Simulation summary

Formula & Symmetry & System & measured & Functional & Remark & Result \\
\hline
CdZnSe₂ & R3m & biaxial ε∥ = -1%, (0001) plane & unstrained CdZnSe2 (alloy, F-43m): band gap 2.1 eV (experimental value quoted from Adachi's 2009 compilation) & vdW-DF2 & - & computed band gap 0.3 eV \\
3R-copper aluminum oxide & - & +2% strain applied along the [0001] axis & unstrained CuAlO2 (R-3m): volume 10.04 Å³/atom (diffraction) & AM05 & - & atomic volume 10 Å³/atom \\
YPdAg4 & F-43m & - & - & DFT (PBEsol) & - & formation energy from the elements -0.2 eV atom⁻¹ \\
ZrTi₂N₃ & P4/nmm & - & - & PET-OMat-S (machine-learned potential) & - & formation energy from the elements -1.7 eV atom⁻¹ \\
CuCd2InSe4 & Cm & - & - & DFT (LDA) & without LO-TO splitting & maximum zone-center phonon frequency (no LO-TO splitting) 212 cm⁻¹ \\
Sn₂Bi₂STe₄ & P3̄m1 & - & - & LAK & - & computed minimum direct energy gap 0.662 eV \\
Sc₄TiO₈ & C2/m & - & - & DD-r2SCANH & - & computed band gap 5.2 eV \\
K₂AgIrCl₆ & P3̄m1 & +0.5% strain applied along the [11̄00] axis & - & MACE-MPA-0 (machine-learned potential) & - & elastic strain energy 0.038 meV atom⁻¹; uniaxial stress (tension positive) 0.083 GPa \\